DFT results

Crystal; Symmetry; System; Method; Remark; Calculated VBM–CBM gap [eV]; experiment
SSeTe2Zr2; P3m1; -2% [1-100] uniaxial strain; optB88-vdW; -; 0.00; -
CHf2N; C2/m; -; PBEsol; -; 0.00; -
potassium hexaiodotellurate(IV); Fm-3m; -; HSE06@PBE; -; 1.82; K2TeI6 (P21/c): optical gap 1.38 eV (optical)
GaO6Sc3; R3; using the In3GaO6 cell parameters; PBE; -; 3.86; -
Ge5Si4Sn; R3m; -2.25% isotropic strain within the (0001) plane; PBE; -; 0.00; -
Mo3NbS8; Pmm2; (010) in-plane biaxial strain of +2.4%, no out-of-plane cell relaxation; r2SCAN+D3(BJ); -; 0.00; -
potassium niobium oxide; Amm2; -; r²SCAN; doubtful; 2.46; -
NiPt2Ru; P4/mmm; -; WC; -; 0.00; -
Ga3InSSe3; P3m1; -2% isotropic strain within the (0001) plane; PBEsol; -; 1.05; -
Al4GaN6Y; Cm; -; HSE06@PBE; -; 4.05; -
2H-GeSi; -; +2.4% [11-20] uniaxial strain; HSE06; doubtful: the step to a band edge, which was taken from another method's bands, may not hold here; 0.66; Si0.5Ge0.5 (alloy, amorphous): optical gap 1.45 eV (film, hydrogenated a-Si,Ge:H, about 50 at.% Ge, glow discharge, Tauc plot)
Mg3S5Zn2; I4/mmm; -; HSEsol; -; 1.63; -
CdMgS4Zn2; Amm2; +2.4% isotropic strain within the (010) plane; TPSS; -; 1.91; -
cubic perovskite potassium magnesium trifluoride; -; -; GW (G0W0@PBE); -; 11.37; -
cubic SrHfO3; Pm-3m; -; PBEsol; -; 3.69; band gap 6.1 eV (cubic perovskite)
BIn2LaO6; R32; using the LaGa2BO6 cell parameters; PBE; -; 0.91; -
CoPRe; Pnma; [010], [100] shear strain component = +3.38%; PBE; -; 0.00; -
molybdenum(IV) sulfide; -; freestanding sheet, biaxial in-plane strain ε = +0.8%; PBE; -; 1.69; -
SnGe7; P3m1; +1.5% biaxial strain in the (0001) plane; HSE03; doubtful: the step to a band edge, which was taken from another method's bands, may not hold here; 0.00; SnGe7 (alloy, Fd-3m): band gap 0.44 eV (film, 295 K, micro-photoluminescence peak of the direct band-edge emission)
MoSSe; P-6m2; -0.75% biaxial strain in the (0001) plane; GW (G0W0@PBE); -; 1.18; MoSSe (Janus 1H monolayer, P3m1): optical gap 1.75 eV (monolayer, 77 K, photoluminescence)
MoO6W; Pmm2; external pressure of 20 GPa; PBE0@PBE; -; 2.51; -
cubic boron monophosphide; -; +0.8% isotropic strain within the (001) plane; WC; -; 1.05; unstrained BP (F-43m): band gap 2.0 eV (298 K)
Ga2TeS; P4/mmm; at 4 GPa; PBEsol; -; 0.00; -
AlFe3O6; R3; -; PBE; -; 0.41; -
Ag3Al4La2Pd3; Amm2; -1.6% isotropic strain within the (100) plane; PBE; -; 0.00; -
Y2InN3; P-3m1; -; HSE06@PBE; -; 1.71; -
O5TaV; Pm; -; mBJ; -; 1.53; -
AlGaN2; R3m; -; PBE0@PBE; -; 4.67; -
Mo3S8W; P-6m2; +1.5% [11-20] uniaxial strain, lateral dimensions fixed; GFN1-xTB (tight binding); doubtful: it relaxed to a cell whose proportions differ from the given one's by over 8%; 0.53; -
Al2CS; R3m; -1% [1-100] uniaxial strain; HSE06@PBE; -; 1.72; -
Al4As3P; Pmm2; +3% isotropic strain within the (001) plane; HSE06@PBE; -; 1.78; -
GeN8Si5; I-4; -; B3LYP; -; 5.72; -